Q: What does LAK give for orthorhombic SrCdSn2 [Amm2]?
A: The density of states N(E) averaged over approximately EF ± 0.2 eV is 0.351 states/eV per atom and the avg. Fermi velocity vF is 7.433 10⁵ m/s.

Q: What does DFT-LDA give for tetragonal IrAl6 [I4/mmm] (remark: doubtful: it includes the strain energy of another functional's geometry)?
A: The ΔHf is -0.3 eV/atom.

Task: estimate the DFT-LDA result for orthorhombic TiSi [Cmmm] (under uniaxial strain of +1.6% in the [001] direction).
Answer: lowest zone-center optical phonon frequency (negative if imaginary) 125.9 cm-1

Task: estimate the GLLB-SC result for tetragonal NaBiTi2O6 [P4mm] (pressure: 4 GPa) (remark: doubtful).
Answer: conduction-band effective mass 0.94 m_0

Task: estimate the MS2 result for tetragonal Ba2SnTiO6 [P4/mmm] (pressure: 4 GPa).
Answer: directional harmonic mean hole mass ⟨1/mh*⟩⁻¹ 1.430 m_0

Task: estimate the MACE-MPA-0 (machine-learned potential) result for an ultrathin sheet of SnSiS2Se2 (in-plane εxx = εyy = +1.5%).
Answer: strain-induced change in total energy 5.516 meV/atom and average in-plane stress (tensile positive) 1.506 N/m

Q: What does PET-OMAD-S (machine-learned potential) give for tetragonal Bi2O2Se [I4/mmm] (under uniaxial strain of -4.5% in the [001] direction) (remark: without LO-TO splitting)?
A: The ω_max(Γ) is 412 cm-1.

Q: What does MACE-MPA-0 (machine-learned potential) give for orthorhombic GeSi11 [Pmm2]?
A: The average volume per atom is 21 Å³/atom.

Q: What does GGA-PBEsol give for tetragonal Ga2S2Te [I4/mmm] (remark: doubtful)?
A: The mass density is 5.737 g/cm³.

Task: estimate the PET-OMat-S (machine-learned potential) result for monoclinic SiGe [Cm] (under uniaxial strain of -1.5% in the [100] direction).
Answer: strain-induced change in total energy 2.038 meV/atom and uniaxial stress (+ tensile, − compressive) -1.977 GPa

Task: estimate the GFN1-xTB (tight binding) result for orthorhombic AlB3N4 [Imm2] (pressure: 2 GPa) (remark: doubtful: it relaxed to a cell whose proportions differ from the given one's by over 8%).
Answer: conduction-band effective mass 1.29 m_0

Q: What does PET-OMAD-S (machine-learned potential) give for orthorhombic TiWO5 [Pmn21]?
A: The B0 is 148 GPa.

Experimentally, unstrained SnO2 (rutile, P42/mnm) has an electronic permittivity of 4 (directional average).
Q: What does GGA-PBE give for rutile SnO2 (ε_biax = -1% in the (001) plane) (remark: doubtful)?
A: The mean electronic dielectric constant ε∞ is 4.796.

Q: What does DFT-LDA give for rhombohedral TiTaCAl [R3m] (keeping the TiTaCSi lattice)?
A: The calculated band gap Eg is 0.0 eV.

Q: What does DFT-LDA give for Zr4CN2 [I4/mmm] (+3% uniaxial strain along [110])?
A: The density of states N(E) averaged over approximately EF ± 0.2 eV is 0.517 states/eV per atom, the strain-induced change in total energy is 9.532 meV/atom and the uniaxial stress (+ tensile, − compressive) is 7.455 GPa.

Experiment gives Zn0.8Mg0.2O (alloy, Fm-3m) a smallest direct gap of 4.73 eV (film, abstract says band gap).
Task: estimate the HSE result for rhombohedral MgZn4O5 [R-3m].
Answer: calculated minimum direct band gap 3.174 eV

As measured, ZrO2 (monoclinic, P21/c) has a smallest direct gap of 5.3 eV (electron energy loss spectroscopy).
Q: What does GGA-PBEsol give for ZrO2 [Pca21]?
A: The calculated minimum direct band gap is 3.970 eV.

Task: estimate the r²SCAN result for monoclinic Zr2NbWC4 [C2/m] (under uniaxial strain of -2.4% in the [100] direction).
Answer: length of lattice vector a 10.47 Å, b 3.234 Å, c-axis lattice parameter 5.583 Å, mass density 9.046 g/cm³, avg. NN distance rNN 2.236 Å and shortest Zr–neighbor distance in the first coordination shell 2.304 Å

Task: estimate the r²SCAN result for CaCuP [P63/mmc] (-1.5% uniaxial strain along [0001]).
Answer: average volume per atom 18 Å³/atom

Q: What does rev-vdW-DF2 give for tetragonal ZnPbS2 [P4mm]?
A: The average volume per atom is 23 Å³/atom.

Q: What does PET-OMat-S (machine-learned potential) give for cubic Mn2AgTe4 [Fd-3m]?
A: The B0 is 46 GPa.

Q: What does PET-OMat-S (machine-learned potential) give for monoclinic TiTa2W2Cr [C2/m]?
A: The ΔHf is 0.0 eV/atom.

Experimentally, SiC (3C, F-43m) has a Debye temperature of 1200 K (quoted as acoustic-phonon Debye temperature, approximate). Experimentally, SiC (phase not stated) has a longitudinal speed of sound of 11.6 km/s and a transverse speed of sound of 7700 m/s, or 7.7 km/s (ceramic, hot-pressed).
Task: estimate the r²SCAN result for 2H-SiC [P63mc].
Answer: longitudinal wave velocity of the polycrystalline aggregate 12.43 km/s, polycrystalline transverse sound velocity 7.927 km/s and elastic Debye temperature θD 1191 K

Task: estimate the r²SCAN result for trigonal K2V2Sb2O7 [P-3m1].
Answer: maximum local spin moment 1.740 Bohr magnetons